Calculated properties

SOGGA11 gives PbInFe₂ (#44) a heat of formation of 0.05 eV atom⁻¹.
HSE06+D3(BJ) gives Ga₂BaH₆ (#160) a heat of formation of -0.12 eV atom⁻¹.
GGA-PBEsol predicts that NaGeSb (P3m1) has a heat of formation of -0.16 eV atom⁻¹.
r²SCAN predicts that PtAgSb (#216) has a heat of formation of -0.20 eV atom⁻¹.
r2SCAN+rVV10 gives Hg3In3AsP2Se3 (Cm) (remark: doubtful: it includes the strain energy of another functional's geometry) a heat of formation of -0.30 eV atom⁻¹.
HSE06+D3(BJ) gives ordered In₀.₅Ga₀.₅Se₀.₂₅S₀.₅Te₀.₂₅ (#8) a heat of formation of -0.61 eV atom⁻¹.
SCAN+rVV10 predicts that Au₂SiSe₃ (#36) has a heat of formation of -0.20 eV atom⁻¹.
MS-B86bl gives BaCuInSi2 (I-4m2) a heat of formation of -0.16 eV atom⁻¹.
PET-OMat-S (machine-learned potential) predicts that Y2GaC (R-3m) has a heat of formation of -0.42 eV atom⁻¹.
GGA-PBEsol gives La₂N (#123) a heat of formation of -0.90 eV atom⁻¹.
vdW-DF3-opt1 gives Pb7Se2Te5 (C2/m) (remark: doubtful: it includes the strain energy of another functional's geometry) a heat of formation of -0.44 eV atom⁻¹.
HSE gives Ni₃ZnSr₂Si₄N₂ (#21) a heat of formation of -0.65 eV atom⁻¹.
TM gives SrCu3S2O2 (Amm2) (remark: doubtful: it includes the strain energy of another functional's geometry) a heat of formation of -0.71 eV atom⁻¹.
GGA-PBEsol gives CaGe₄O₉ (#5) a heat of formation of -1.96 eV atom⁻¹.
OFR2 gives Hf2TiSe6 (C2/m) (remark: doubtful: it includes the strain energy of another functional's geometry) a heat of formation of -1.36 eV atom⁻¹.
DFT-LDA gives ordered Hg₀.₂Zn₀.₈Se₀.₈Te₀.₂ (#44) a heat of formation of -0.52 eV atom⁻¹.
r²SCAN gives AgCo₃C (#221) (remark: doubtful) a heat of formation of 0.22 eV atom⁻¹.
GGA-PBEsol gives Al₃PdSr₃Ge₂ (#189) a heat of formation of -0.55 eV atom⁻¹.
SevenNet-0 (machine-learned potential) gives PtCo₅Mo₂ (#38) a heat of formation of -0.16 eV atom⁻¹.
When GaSb (F-43m) is measured, the formation enthalpy is -0.217 eV per atom. r²SCAN predicts that wurtzite GaSb has a heat of formation of -0.22 eV atom⁻¹.
HSE gives Zn₂Cd₄SeS₃Te₂ (#5) a heat of formation of -0.71 eV atom⁻¹.
r²SCAN predicts that Cr6O (P-31m) has a heat of formation of 0.15 eV atom⁻¹.
rev-vdW-DF2 predicts that CuIrAg₄ (#97) has a heat of formation of 0.35 eV atom⁻¹.
r²SCAN gives In₂AuNi (#160) a heat of formation of 0.09 eV atom⁻¹.